{"compound": "orthorhombic Fe5Pt3", "space_group": "Cmmm", "method": "r²SCAN", "calculated band gap [eV]": 0.0}
{"compound": "(0 0 1) tetragonal GaSb2Te surface", "space_group": "P4/mmm", "method": "r2SCAN+rVV10", "surface energy σ [J m⁻²]": 0.4}
{"compound": "monoclinic CsNi2As2", "space_group": "C2/m", "method": "r2SCAN+rVV10", "shear modulus [GPa]": 26, "modulus of elasticity [GPa]": 65}
{"compound": "rhombohedral InGeTe3", "space_group": "R-3", "method": "r²SCAN", "theoretical density [g cm⁻³]": 5.66, "energy above the convex hull of competing phases [meV atom⁻¹]": -23, "cohesive energy E_c [eV/atom]": 2.89}
{"compound": "trigonal Sb2Se3", "space_group": "P-3m1", "measured": "Sb2Se3 (Pnma): formation enthalpy = -127.9 kJ/mol (powder, 298.15 K, direct-synthesis block calorimetry)", "method": "r2SCAN+rVV10", "E_form [eV/atom]": -0.3}
{"compound": "CaLaAlO4", "space_group": "I4mm", "system": "(100) surface, atoms: as cut", "method": "r2SCAN+rVV10", "semi-local DFT ionization potential (IP) [eV]": 4.31, "electron affinity at the semilocal level [eV]": 0.91}
{"compound": "orthorhombic Hf3SiC", "space_group": "Cmcm", "system": "dilute limit of In doping", "method": "r²SCAN", "solution enthalpy ΔH_sol of indium [eV]": 0.31, "E_sol(In) at the solubility limit [eV]": 1.04, "misfit volume of In [Å3]": 8.3}
{"compound": "(0 0 1) monoclinic As2Se6S surface", "space_group": "C2/m", "method": "r2SCAN+D4", "remark": "perhaps lowered by a distortion", "surface energy σ [J m⁻²]": 0.2}